DFT results

formula	space group	lab value	method	remark	volume per atom [Å³/atom]
Ba4GaFeSe2	Pm	-	SevenNet-l3i5 (machine-learned potential)	doubtful: it relaxed to a cell whose proportions differ from the given one's by over 8%	41.0
Mo2S2SeTe	C2/m	-	MACE-MPA-0+D3(BJ) (machine-learned potential)	-	20.3
CuIn2AsSe2	I-4m2	-	PBEsol	-	25.4
BaPb4Se5	Immm	-	PBEsol	-	29.7
L10 AuCu	P4/mmm	volume = 14.39 Å³/atom (diffraction)	OFR2	-	14.3
Fe4PdPtNi10	P2/m	-	EAM (force field)	-	11.5
AuAgSb	F-43m	-	r2SCAN+SOC	-	22.6
LaAg2Al2	I4/mmm	-	MACE-MPA-0 (machine-learned potential)	-	21.9
wurtzite CuH	-	volume = 8.36 Å³/atom (diffraction)	PET-OMAD-S (machine-learned potential)	-	7.7
NbV2Ru6Zn3	Immm	-	PBEsol	-	13.5
MgCdSSe	Pmc21	-	MACE-MPA-0 (machine-learned potential)	-	26.7
Ba5SrTiO8	Immm	-	SevenNet-l3i5+D3(BJ) (machine-learned potential)	-	19.9
Ta3NbZn4	I4mm	-	r2SCAN+D3(BJ)+SOC	-	16.3
GeBiTe3	P21/m	-	rVV10	-	32.8
GdCd3	P63/mmc	-	r²SCAN	-	23.7
MnFe	P-6m2	-	PBEsol	-	10.0
Mn2TiSe4	P-1	-	PBEsol	-	18.4
Fe3Pd3PtNi2	Cm	-	PBEsol	-	12.8
SrPtAl6	P4/mmm	-	PBEsol	-	19.7
CrRh2Te4	C2/m	-	PBEsol	-	21.7
Ta2IrAl3	P63/mmc	-	PBEsol	-	15.1
Ag3AsO4	R3c	Ag3AsO4 (P-43n): volume = 14.31 Å³/atom (diffraction)	MACE-MPA-0 (machine-learned potential)	-	15.4
Mg3Si2	P4/mbm	-	PET-OMAD-S (machine-learned potential)	-	18.9
CaYAuGe	F-43m	-	PBEsol	-	22.4
Mo3Pt5	Cmmm	-	r²SCAN	-	15.2
Y4Sc3	I4/mmm	-	PET-OMat-S (machine-learned potential)	-	29.0
AgZnAlSe3	P1	-	PET-OMAD-S (machine-learned potential)	-	23.5
AgSbS3	C2/m	-	PBEsol	-	23.2
Y4Cu4O4SeS3	I4mm	-	HSE06	-	15.6
Sr2SiO4	Fddd	-	HSE06	-	15.2
Cu2AlFeS4	I-4	-	PET-OMat-S (machine-learned potential)	-	18.6
LaAg2Sn	P63/mmc	-	r²SCAN	-	24.2